DFT results

crystal & space group & case & method & remark & result & observed \\
\hline
D03 triiron aluminide & - & +1.5% strain applied along the [110] axis & PBEsol & - & ρ 7.076 g/cm3; mean nearest-neighbor separation 2.448 Å; minimum distance from Al to its nearest neighbors 2.450 Å; largest Al–ligand distance in the first coordination shell 2.464 Å; average lateral strain -0.436 % & unstrained Fe3Al (Fm-3m): density 6.7 g/cm³ \\
TiIr3Ga2 & P4/mmm, #123 & pressure: 5 GPa & SevenNet-l3i5 (machine-learned potential) & - & mean atomic volume 14 Å3/atom & - \\
GeCl2Br2 & C2/c, #15 & pressure: 1.5 GPa & DD-RSH-CAM & - & computed energy gap 6.2 eV & - \\
Ba5Bi2O2 & P4/mmm, #123 & - & SevenNet-0 (machine-learned potential) & - & C11 44.37 GPa; C12 44.85 GPa; C13 23.88 GPa; C33 48.37 GPa; C44 10.10 GPa & - \\
YScOS2 & P4/nmm, #129 & - & r2SCAN & - & heat of formation -2.8 eV per atom & - \\
Cr5Ir & P4/mmm, #123 & - & OFR2 & doubtful & DOS within ~0.2 eV of E_F 0.764 states/eV per atom; spin polarisation in the vicinity of the Fermi level 29.18 %; highest spin moment of any atom 1.490 μB & - \\
Cs4CrSe4 & I-42m, #121 & - & MGGAC & - & magnetic moment 0.2 μB/atom & - \\
In3Al2Sb2As3 & Imm2, #44 & - & PET-OMat-S (machine-learned potential) & - & mean atomic volume 30 Å3/atom & - \\
yttrium gallium garnet (Y3Ga5O12) & - & - & PBEsol & - & G_Hill 84.30 GPa; isotropic Young's modulus in the Voigt–Reuss–Hill (VRH) scheme 216.9 GPa; C11 274.3 GPa; C12 116.7 GPa; C44 88.19 GPa & shear modulus 92 GPa (garnet, single crystal, average from measured elastic constants, Brillouin scattering), Young's modulus 235 GPa (garnet, single crystal, average from measured elastic constants, Brillouin scattering), C11 287 GPa (single crystal), C12 117 GPa (garnet), C44 95.47 GPa (ultrasonic velocities) \\
GaCuS2 & R-3m, #166 & - & revTPSS & - & hole eff. mass (directional harmonic avg.) 0.642 m₀ & GaCuS2 (chalcopyrite, I-42d): hole mass 0.69 m_e \\
CBrN & R3m, #160 & - & rVV10 & - & mean atomic volume 21 Å3/atom & - \\
Ag5PdAl9 & R3 & - & r2SCAN & - & DOS within ~0.4 eV of E_F 0.248 states/eV per atom & - \\
C14H8O2 & P21/c & at 1.5 GPa & HSE06+D3 & doubtful & hole eff. mass (directional harmonic avg.) 2.285 m₀ & - \\
Co5CuAl4 & P4/mmm, #123 & - & r2SCAN & - & mean atomic volume 11 Å3/atom & - \\
tetragonal calcium titanate & - & +1.6% strain applied along the [100] axis & r2SCAN & - & computed direct band gap 2.701 eV & unstrained CaTiO3 (orthorhombic perovskite, Pnma): smallest direct gap 3.5 eV (Gamma-Gamma, approximate) \\
SrB2O4 (strontium metaborate) & Cccm, #66 & - & SCAN & doubtful: it includes the strain energy of another functional's geometry & heat of formation -2.9 eV per atom & - \\
beta-NiMn & - & +1% strain applied along the [001] axis & PBEsol & - & ρ 7.984 g/cm3; mean nearest-neighbor separation 2.485 Å; minimum distance from Mn to its nearest neighbors 2.485 Å; largest Mn–ligand distance in the first coordination shell 2.485 Å; average lateral strain -0.485 % & - \\
ScHf2NbC4 & P2/m, #10 & - & r2SCAN & - & DOS within ~0.2 eV of E_F 0.142 states/eV per atom & - \\
Li2SiO3 (lithium metasilicate) & Cmc2_1, #36 & +1.2% strain applied along the [010] axis & PBEsol & - & ε(0) 6 & unstrained Li2SiO3 (Cmc21): static permittivity 6.7 (1 kHz to 10 MHz) \\
TaSiNi12Ga2 & I4/mmm, #139 & - & MACE-MPA-0 (machine-learned potential) & - & heat of formation -0.4 eV per atom & - \\
BiTiO3 & P6_3/mmc, #194 & using the GdTiO3 cell parameters & MS-PBEl & - & DOS within ~0.2 eV of E_F 0.326 states/eV per atom & - \\
TiV2CN2 & I4/mmm, #139 & - & HSE06 & - & heat of formation -1.0 eV per atom & - \\
Ti2VMo2 & R-3m, #166 & - & LDA & - & DOS within ~0.2 eV of E_F 1.294 states/eV per atom & - \\
CH6N4O4 & P2_1/c, #14 & pressure: 8 GPa & PBEsol+D3 & - & computed direct band gap 1.142 eV & - \\
Hf4C2AsSe & P-6m2 & -1.5% biaxial strain in the (0001) plane & SevenNet-0 (machine-learned potential) & - & energy relative to the unstrained structure 5.410 meV/atom; direction-averaged in-plane stress σ_ip (positive for tension) -3.651 GPa & - \\
SrNi3B & Imma, #74 & - & HSE06 & - & elastic-constant Debye temperature T_D 370.9 K & - \\
SnAs2Se2Te2 & I-4m2 & - & r2SCAN & - & mean atomic volume 27 Å3/atom & - \\
C18H10Cl2Bi2 & P2_1/c, #14 & - & r2SCAN+D3(BJ) & - & mean atomic volume 14 Å3/atom & - \\
VZrS2Se2 & C2/m & - & r2SCAN+rVV10 & - & DOS within ~0.2 eV of E_F 0.365 states/eV per atom; spin polarisation in the vicinity of the Fermi level 79.39 %; highest spin moment of any atom 1.354 μB & - \\
Ti3Ir2NiIn2Si & Amm2 & Pm order with 55% unlike pairs & HSE06 & doubtful: it includes the strain energy of another functional's geometry & energy difference ΔE with respect to the Amm2 ordered configuration 20.33 meV/atom & - \\
LiYbAg2Sb2 & P-3m1, #164 & -3% isotropic strain within the (0001) plane & HSE06 & - & DOS within ~0.2 eV of E_F 0.327 states/eV per atom & - \\
C7H5P & Pc & on the lattice of C7H5As & HSE06+D3 & - & computed energy gap 3.9 eV & - \\